Simulation summary

Sn2Si2S2Te5Se, sheet | PBE (remark: doubtful: it includes the strain energy of another functional's geometry) | formation energy from the elements: -0.09 eV per atom
RbCuO (I4/mmm) | PBEsol | lattice constant a: 9.420 Å | cell length c: 5.792 Å; vs measured: a = 9.541, c = 5.812 Å (diffraction)
ordered In0.25Ga0.25Al0.5N (Cm), neutral gallium interstitial, cell size N_atoms = 32 | PBE0 (remark: doubtful) | net spin magnetization integrated over the cell: 0.500 Bohr magnetons | maximum atom-resolved spin moment: 0.128 Bohr magnetons
WMoSTe3 (P3m1), neutral S vacancy, under +2.4% of biaxial strain in the (0001) plane (on the ordered crystal's own axes), 24-atom cell, from the pure elements | rev-vdW-DF2 | formation enthalpy: 3.62 eV
(100) Ti4CN surface (I-4m2), d_slab = 4.2 Å | LDA | electron work function: 3.71 eV
ordered Sn0.125Si0.375Ge0.5 (Pmm2) | LDA | calculated maximum gap around the Fermi energy: 0.322 eV | calculated electronic gap between occupied and empty levels: 0.322 eV
(11-20) ordered AlP0.5As0.25Sb0.25 surface (R3m), d_slab = 8.1 Å | HSE06 | E_vac − E_VBM: 5.58 eV
rutile GeO2 (P42/mnm), (110) surface, 15.6 Å film | PBEsol | calculated lowest direct bandgap: 1.453 eV; vs measured: bulk GeO2 (rutile, P42/mnm): band gap 4.68 eV (10 K, optical absorption)
(11-20) ordered Mg0.2Cd0.8Se0.6Te0.4 surface (R3m), d_slab = 4.4 Å | PBEsol | calculated lowest direct bandgap: 2.084 eV
S (Pm-3m) | PBEsol+D3(BJ) | cell volume per atom: 15.9 Å³ per atom; vs measured: S (Fddd): volume 26.15 Å³/atom (293 K, diffraction)
TaSiC2 (R3m) | r2SCAN | lattice constant a: 3.203 Å | cell length c: 16.60 Å
(110) Heusler VMn2Al surface, d_slab = 6.2 Å | SevenNet-0 (machine-learned potential) | surface energy σ: 2.29 J m⁻²
(110) half-Heusler HfNiSn surface, d_slab = 6.5 Å | r2SCAN | surface energy σ: 2.10 J m⁻²
ordered Mg0.25Cd0.25Zn0.5O (Cm), iron substitutional on zinc (site 2 of 2), site fraction 1/8 | PBE | lattice constant a: 12.30 Å | b-axis length: 3.376 Å | cell length c: 5.871 Å | mean dopant-site bond length (CN = 4): 1.986 Å | atomic volume change ΔΩ/Ω_0: 0.248 %
wurtzite ZnTe (P63mc), (11-20) surface, 6.4 Å film | PBE | electron affinity (EA): 3.46 eV; vs measured: ZnTe (F-43m): electron affinity 3.5 eV (300 K)
(110) CsCl-type CsI surface (Pm-3m), d_slab = 16.5 Å | PBE | surface energy σ: 0.10 J m⁻²
IrPdGe (P4/nmm), neutral germanium antisite on the palladium site, cell size N_atoms = 24 | r2SCAN | DOS within ~0.4 eV of E_F: 0.475 states/eV per atom
CuTe (Fm-3m), (110) surface, 9.5 Å film | LDA | DOS within ~0.2 eV of E_F: 0.470 states/eV per atom
(100) pyrite-type PdSe2 surface, d_slab = 15.8 Å | PBEsol | DOS within ~0.2 eV of E_F: 0.561 states/eV per atom
AlHf2VO8 (I-4), neutral oxygen vacancy (next to 1 V), cell size N_atoms = 24 | PBE | largest displacement magnitude among host-lattice atoms: 0.346 Å
ordered Sn0.75Si0.25O2 (P2/m) | MACE-MPA-0 (machine-learned potential) | cell volume per atom: 11.4 Å³ per atom
(010) M'-type YTaO4 surface, d_slab = 10.8 Å | LDA (remark: doubtful: it includes the strain energy of another functional's geometry) | surface energy σ: 1.05 J m⁻²
Si | r2SCAN | cell volume per atom: 20.1 Å³ per atom; vs measured: volume 20.02 Å³/atom (300 K, diffraction)
(11-20) rhombohedral GeSe surface, d_slab = 3.9 Å | HSE06@PBE | E_vac − E_VBM: 5.13 eV; vs measured: GeSe (orthorhombic (GeS-type, Pnma)): ionisation energy 5.47 eV (photoemission)
Ti2NbWCo8 (Pmm2) | PBEsol | lattice constant a: 4.642 Å | b-axis length: 4.642 Å | cell length c: 6.571 Å
Cs2FCl (R-3m), neutral F vacancy, under -1.2% of biaxial strain in the (0001) plane (on the ordered crystal's own axes), 28-atom cell | LDA (remark: doubtful) | net spin magnetization integrated over the cell: 0.000 Bohr magnetons | maximum atom-resolved spin moment: 0.000 Bohr magnetons
(110) cubic BN surface, d_slab = 9.0 Å | HSEsol | electron affinity (EA): 3.92 eV; vs measured: BN (cubic, F-43m): electron affinity -0.3 eV
Mg2ZnIn (Imm2) | PET-MAD-S 1.6 (machine-learned potential) | cell volume per atom: 20.6 Å³ per atom
Mg4HfN4 (P-43m), neutral nitrogen interstitial, 36-atom supercell, referenced to the pure elements | MACE-MPA-0+D3(BJ) (machine-learned potential) | formation enthalpy: 1.34 eV
Cs2SiAsP (Ima2), neutral P-on-Si antisite, 30-atom cell | PBE+D3(BJ) | net spin magnetization integrated over the cell: 0.974 Bohr magnetons | maximum atom-resolved spin moment: 0.085 Bohr magnetons
Ni4GeSi, (010) film, about 10 Å thick (on the ordered crystal's own axes), with Pt for the outermost Ge | r2SCAN | electron work function: 4.86 eV
Na2LiSn (P63/mmc) | PET-OMat-S (machine-learned potential) | Voigt–Reuss–Hill shear modulus: 8.32 GPa | Hill Young's modulus E_H: 21.95 GPa | stiffness matrix element C11: 31.61 GPa | stiffness matrix element C12: 20.42 GPa | stiffness matrix element C13: 10.85 GPa | stiffness matrix element C33: 34.25 GPa